{"compound": "AlB2-type TiB2", "space_group": "P6/mmm", "system": "at 16 GPa", "method": "PBEsol", "lowest zone-centre optic mode frequency (negative when imaginary) [cm^-1]": 566.7}
{"compound": "MnTiBa2Sb4", "space_group": "I-4m2, #119", "method": "PBEsol", "remark": "doubtful", "atomic volume [A^3/atom]": 29.5}
{"compound": "TiSiC2", "space_group": "P3m1, #156", "system": "+3% equibiaxial strain in (0001), other strain components zero", "method": "r²SCAN", "orientationally averaged effective hole mass (harmonic average) [m_e]": 0.634, "E(ε) − E(0) [meV per atom]": 26.98, "⟨σ∥⟩ (tension positive) [GPa]": 12.23}
{"compound": "AgAl", "space_group": "Pm", "system": "+1.5% biaxial strain in the (001) plane", "method": "EAM (force field)", "atomic volume [A^3/atom]": 16.9, "experiment": "unstrained AgAl (R-3m): volume = 17.18 Å³/atom (diffraction)"}
{"compound": "Sn2Se3S", "space_group": "R-3m, #166", "method": "MACE-MPA-0 (machine-learned potential)", "atomic volume [A^3/atom]": 26.9}
{"compound": "β-Sn2Hg3K2S8", "method": "PBEsol", "effective mass of electrons [m_e]": 0.37}
{"compound": "TiScO3", "space_group": "Pm-3m, #221", "system": "at 4 GPa", "method": "MACE-MPA-0 (machine-learned potential)", "atomic volume [A^3/atom]": 11.2}
{"compound": "Pb2SnSiGe4", "space_group": "Amm2, #38", "system": "(010) biaxial strain, ε = +1.5%", "method": "PBE", "E(ε) − E(0) [meV per atom]": 3.676, "⟨σ∥⟩ (tension positive) [GPa]": 1.300}
{"compound": "Ta3CN2", "space_group": "Amm2, #38", "method": "PBEsol", "D(E) averaged from about 0.4 eV below to about 0.4 eV above EF [states/eV per atom]": 0.226}
{"compound": "Mg3NH3", "space_group": "Pm-3m", "method": "LDA", "lowest zone-centre optic mode frequency (negative when imaginary) [cm^-1]": 187.2}
{"compound": "WSe2", "system": "isolated sheet", "method": "PBE0@PBE", "calculated lowest direct bandgap [eV]": 2.900}
{"compound": "CuAu-type InCuTe2", "method": "rev-vdW-DF2", "atomic volume [A^3/atom]": 31.4, "experiment": "InCuTe2 (I-42d): volume = 29.33 Å³/atom (diffraction)"}
{"compound": "SnHfGe2", "space_group": "P-4m2", "method": "LDA", "remark": "doubtful: it includes the strain energy of another functional's geometry", "formation energy from the elements [eV atom⁻¹]": 0.34}
{"compound": "Ta2CSi", "space_group": "R-3m, #166", "method": "PBE", "remark": "doubtful: it includes the strain energy of another functional's geometry", "formation energy from the elements [eV atom⁻¹]": -0.43}
{"compound": "TiCuKN2", "space_group": "P-4m2, #115", "method": "PET-OMAD-S (machine-learned potential)", "atomic volume [A^3/atom]": 15.5}
{"compound": "Pt7Co6Fe", "space_group": "P4/mmm, #123", "method": "PBE", "lattice parameter a [Å]": 2.700, "lattice parameter c [Å]": 26.14, "crystallographic density Dx [g/cm³]": 15.47, "average nearest-neighbor distance ⟨dNN⟩ [Å]": 2.668, "shortest Fe–X distance (X in the first shell) [Å]": 2.698, "largest Fe–ligand distance in the first coordination shell [Å]": 2.700}
{"compound": "pyrophanite (TiMnO3)", "system": "(0001) biaxial strain, ε = -4.5%", "method": "PBEsol", "calculated lowest direct bandgap [eV]": 0.949}
{"compound": "NbWAl10", "space_group": "R-3", "method": "PBEsol", "D(E) averaged from about 0.4 eV below to about 0.4 eV above EF [states/eV per atom]": 0.218}
{"compound": "AlBN2", "space_group": "P3m1", "system": "+2.25% shear strain between [1-100] and [11-20]", "method": "RPBE", "E(ε) − E(0) [meV per atom]": 1.754, "shear stress component [GPa]": 3.032}
{"compound": "InCuAgNi3", "space_group": "P3m1, #156", "method": "PBEsol", "formation energy from the elements [eV atom⁻¹]": 0.04}
{"compound": "YBaCuMnO5", "space_group": "P4mm", "method": "PET-OMat-S (machine-learned potential)", "remark": "without LO-TO splitting", "highest phonon wavenumber at q = 0 (without LO–TO splitting) [cm^-1]": 541}
{"compound": "In3GaAs4", "space_group": "Cm", "method": "vdW-DF-cx", "calculated Eg [eV]": 0.00, "experiment": "In3GaAs4 (alloy, F-43m): band gap = 0.57 eV (13 K, photoluminescence)"}
{"compound": "Fe2BiTiO6", "space_group": "R3, #146", "system": "-1.5% [0001] uniaxial strain", "method": "SevenNet-0 (machine-learned potential)", "remark": "not the ground state", "atomic volume [A^3/atom]": 12.0}
{"compound": "PbRh4As", "space_group": "R-3m, #166", "method": "PET-OMat-S (machine-learned potential)", "B0 [GPa]": 150}
{"compound": "Cs2RbI3", "space_group": "I4/mmm", "method": "PBE", "calculated lowest direct bandgap [eV]": 3.808}
{"compound": "WMo", "space_group": "C2/m", "system": "+0.5% uniaxial strain along [010]", "method": "WC", "D(E) averaged from about 0.2 eV below to about 0.2 eV above EF [states/eV per atom]": 0.540}
{"compound": "RbCsBr2", "space_group": "P4/mmm, #123", "method": "AM05", "remark": "doubtful", "orientationally averaged effective hole mass (harmonic average) [m_e]": 1.532}
{"compound": "Al2Ga2N3As", "space_group": "P3m1, #156", "system": "uniaxially strained by +2% along [11-20], zero transverse strain", "method": "PBE", "D(E) averaged from about 0.2 eV below to about 0.2 eV above EF [states/eV per atom]": 0.133, "E(ε) − E(0) [meV per atom]": 3.726, "σ (uniaxial, tension positive) [GPa]": 4.259}
{"compound": "AlInO3", "space_group": "P6_3/mmc, #194", "system": "-0.5% [0001] uniaxial strain", "method": "PBEsol", "E(ε) − E(0) [meV per atom]": 0.234, "σ (uniaxial, tension positive) [GPa]": -1.161}
{"compound": "Sn5SSe2Te2", "space_group": "Imm2, #44", "system": "(100) biaxial strain, ε = +3%", "method": "PBEsol", "E(ε) − E(0) [meV per atom]": 11.87, "⟨σ∥⟩ (tension positive) [GPa]": 2.178}
{"compound": "palmierite-type Sr3P2O8", "system": "(0001) biaxial strain, ε = -0.8%", "method": "mBJ", "calculated Eg [eV]": 7.65}
{"compound": "Si2GeO6", "space_group": "C222, #21", "system": "(100) biaxial strain, ε = -1.5%", "method": "LAK", "calculated lowest direct bandgap [eV]": 5.161}